Simulation summary

## TiSiN2O [Cc, monoclinic], (010)-plane biaxial strain: +1.2%
B3LYP results
computed smallest direct gap: 4.048 eV

## wurtzite aluminum antimonide [P6_3mc, hexagonal], (10-10)-plane biaxial strain: -2.25%
HSE06@PBE results
computed smallest direct gap: 1.332 eV
measured: unstrained AlSb (zincblende, F-43m): smallest direct gap 2.22 eV (298 K, electroreflectance)

## Se2S [C2, monoclinic], (001)-plane biaxial strain: -3%
PBE+D3(BJ) results
computed smallest direct gap: 0.730 eV

## M-yttrium tantalate
HSE06@PBE results
computed smallest direct gap: 6.155 eV
measured: band gap 5.0 eV (transmittance)

## cesium oxide [R-3m, rhombohedral], shear strain of +4.5% between the [0001] and [1-100] directions
PBE0@PBE results
computed smallest direct gap: 3.043 eV
measured: unstrained Cs2O (R-3m): smallest direct gap 2.2 eV (powder, 4.2 K, optical absorption)

## Sb2SSeTe [R3m, rhombohedral], (0001)-plane biaxial strain: -1.5%
PBE0 results
remark: doubtful: the step to a band edge, which was taken from another method's bands, may not hold here
computed smallest direct gap: 0.905 eV

## MoSeTe [P-6m2, hexagonal]
DFT-LDA results
computed smallest direct gap: 0.744 eV

## Sn3S2Se4, sheet
optB88-vdW results
computed smallest direct gap: 0.812 eV